DFT results

rVV10 run on Sb2S2Te (C2/m) finished: lattice constant a = 7.129 Å, lattice constant b = 4.120 Å, lattice constant c = 9.818 Å, density = 5.164 g/cm³, mean distance to the nearest neighbour = 2.830 Å, mean distance from Sb to its 3 nearest neighbours = 2.737 Å
r2SCAN run on In4P2AsSb (P3m1), at 4 GPa finished: lattice constant a = 4.224 Å, lattice constant c = 13.97 Å, density = 5.522 g/cm³, mean distance to the nearest neighbour = 2.565 Å, shortest distance from Sb to its first shell of neighbours = 2.698 Å, longest distance from Sb to its first shell of neighbours = 2.769 Å
r2SCAN run on SrThBr6 (R-3), +1% biaxial strain in the (0001) plane finished: lattice constant a = 7.280 Å, lattice constant c = 20.11 Å, density = 4.313 g/cm³, mean distance to the nearest neighbour = 2.877 Å, shortest distance from Th to its first shell of neighbours = 2.850 Å, longest distance from Th to its first shell of neighbours = 2.850 Å
r2SCAN run on Al3NPAs (Imm2), +0.5% uniaxial strain along [010] finished: lattice constant a = 3.675 Å, lattice constant b = 3.697 Å, lattice constant c = 15.10 Å, density = 3.250 g/cm³, mean distance to the nearest neighbour = 2.184 Å, shortest distance from N to its first shell of neighbours = 2.023 Å
r2SCAN run on MgZnSSe (P63mc), at 4 GPa finished: lattice constant a = 3.941 Å, lattice constant c = 12.76 Å, density = 3.882 g/cm³, mean distance to the nearest neighbour = 2.352 Å, shortest distance from S to its first shell of neighbours = 2.299 Å, longest distance from S to its first shell of neighbours = 2.389 Å
r2SCAN run on In2Ge2ScGaTe6 (C2) finished: lattice constant a = 7.460 Å, lattice constant b = 13.15 Å, lattice constant c = 7.419 Å, density = 6.035 g/cm³, mean distance to the nearest neighbour = 2.950 Å, β of the conventional cell = 108.4 °
r2SCAN run on SrPt2Zn3 (P6/mmm) finished: lattice constant a = 5.573 Å, lattice constant c = 4.090 Å, density = 10.18 g/cm³, mean distance to the nearest neighbour = 2.704 Å, shortest distance from Zn to its first shell of neighbours = 2.602 Å, longest distance from Zn to its first shell of neighbours = 2.786 Å
HSE06 run on Ag2AuTlTiS4 (P-42m) finished: lattice constant a = 6.254 Å, lattice constant c = 6.005 Å, density = 5.607 g/cm³, mean distance to the nearest neighbour = 2.467 Å
HSE06 run on HfZr2TiO8 (Cmm2) finished: lattice constant a = 6.752 Å, lattice constant b = 6.765 Å, lattice constant c = 6.342 Å, density = 6.154 g/cm³, mean distance to the nearest neighbour = 2.017 Å
r2SCAN run on CdSiP2 (I-42d), +2.4% uniaxial strain along [110] finished: lattice constant a = 5.765 Å, lattice constant c = 10.32 Å, density = 3.922 g/cm³, mean distance to the nearest neighbour = 2.335 Å, shortest distance from P to its first shell of neighbours = 2.256 Å, longest distance from P to its first shell of neighbours = 2.596 Å; vs measured: unstrained CdSiP2 (chalcopyrite, I-42d): density 3.97 g/cm³ (pycnometric); unstrained CdSiP2 (tetragonal, I-42d): a = 5.678, c = 10.423 Å
r2SCAN run on In2GaAl3P6 (P31m) finished: lattice constant a = 6.859 Å, lattice constant c = 6.510 Å, density = 3.544 g/cm³, mean distance to the nearest neighbour = 2.391 Å, mean distance from In to its 4 nearest neighbours = 2.529 Å
r2SCAN run on Hf2SnGeO8 (C222) finished: lattice constant a = 5.495 Å, lattice constant b = 10.33 Å, lattice constant c = 5.507 Å, density = 7.184 g/cm³, mean distance to the nearest neighbour = 1.970 Å
HSE06 run on delafossite LaCuO2 (R-3m), -1.2% biaxial strain in the (0001) plane finished: lattice constant a = 3.789 Å, lattice constant c = 17.18 Å, density = 5.467 g/cm³, mean distance to the nearest neighbour = 1.964 Å, shortest distance from La to its first shell of neighbours = 2.428 Å, longest distance from La to its first shell of neighbours = 2.428 Å; vs measured: unstrained LaCuO2 (delafossite, R-3m): a = 3.833, c = 17.092 Å
r2SCAN+D3(BJ) run on Sb2Se2Te (R3m) finished: lattice constant a = 4.113 Å, lattice constant c = 29.53 Å, density = 6.092 g/cm³, mean distance to the nearest neighbour = 2.903 Å, shortest distance from Se to its first shell of neighbours = 2.811 Å, longest distance from Se to its first shell of neighbours = 3.014 Å; vs measured: a = 4.112, c = 29.495 Å (diffraction)
r2SCAN run on KAuSe (Cmcm) finished: lattice constant a = 6.512 Å, lattice constant b = 8.129 Å, lattice constant c = 6.804 Å, density = 5.810 g/cm³, mean distance to the nearest neighbour = 2.730 Å; vs measured: a = 6.494, b = 8.107, c = 6.672 Å (diffraction, on the paper's own axes)
r2SCAN run on In2Ga2PSb3 (P3m1), +0.8% uniaxial strain along [0001] finished: lattice constant a = 4.354 Å, lattice constant c = 14.58 Å, density = 5.311 g/cm³, mean distance to the nearest neighbour = 2.658 Å, shortest distance from In to its first shell of neighbours = 2.573 Å, longest distance from In to its first shell of neighbours = 2.817 Å
r2SCAN run on NbRu2RhAl2 (P2/m) finished: lattice constant a = 4.316 Å, lattice constant b = 3.129 Å, lattice constant c = 6.671 Å, density = 8.805 g/cm³, mean distance to the nearest neighbour = 2.615 Å, mean distance from Nb to its 8 nearest neighbours = 2.636 Å
r2SCAN run on K2NaH2F (Cm), -1.2% biaxial strain in the (001) plane finished: lattice constant a = 19.14 Å, lattice constant b = 3.680 Å, lattice constant c = 6.549 Å, density = 1.866 g/cm³, mean distance to the nearest neighbour = 2.526 Å, shortest distance from K to its first shell of neighbours = 2.581 Å
r2SCAN run on MgIr3 (Imm2) finished: lattice constant a = 2.749 Å, lattice constant b = 8.801 Å, lattice constant c = 4.757 Å, density = 17.34 g/cm³, mean distance to the nearest neighbour = 2.661 Å, shortest distance from Mg to its first shell of neighbours = 2.653 Å
HSE06 run on K3NaMoWO8 (P3m1) finished: lattice constant a = 6.094 Å, lattice constant c = 7.682 Å, density = 3.684 g/cm³, mean distance to the nearest neighbour = 2.004 Å, shortest distance from Mo to its first shell of neighbours = 1.743 Å, longest distance from Mo to its first shell of neighbours = 1.761 Å
r2SCAN run on trigonal AgC2N3 (P3121) finished: lattice constant a = 3.531 Å, lattice constant c = 23.85 Å, density = 3.365 g/cm³, mean distance to the nearest neighbour = 1.334 Å, shortest distance from Ag to its first shell of neighbours = 2.054 Å, longest distance from Ag to its first shell of neighbours = 2.054 Å; vs measured: a = 3.601, c = 22.868 Å (single crystal, X-ray diffraction)
HSE06 run on TlSbF4 (C2), +1% biaxial strain in the (001) plane finished: lattice constant a = 7.946 Å, lattice constant b = 5.299 Å, lattice constant c = 6.573 Å, density = 5.026 g/cm³, mean distance to the nearest neighbour = 2.111 Å, shortest distance from F to its first shell of neighbours = 1.942 Å
r2SCAN run on NbPt2 (Immm), +1.6% biaxial strain in the (001) plane finished: lattice constant a = 2.852 Å, lattice constant b = 4.034 Å, lattice constant c = 8.417 Å, density = 16.57 g/cm³, mean distance to the nearest neighbour = 2.794 Å, shortest distance from Nb to its first shell of neighbours = 2.818 Å; vs measured: NbPt2 (Immm): a = 2.801, b = 3.951, c = 8.459 Å (diffraction, on the paper's own axes)
r2SCAN+D3(BJ) run on HfZrS4 (P2/m), -1.6% biaxial strain in the (001) plane finished: lattice constant a = 5.757 Å, lattice constant b = 3.587 Å, lattice constant c = 6.339 Å, density = 5.048 g/cm³, mean distance to the nearest neighbour = 2.533 Å, shortest distance from S to its first shell of neighbours = 2.526 Å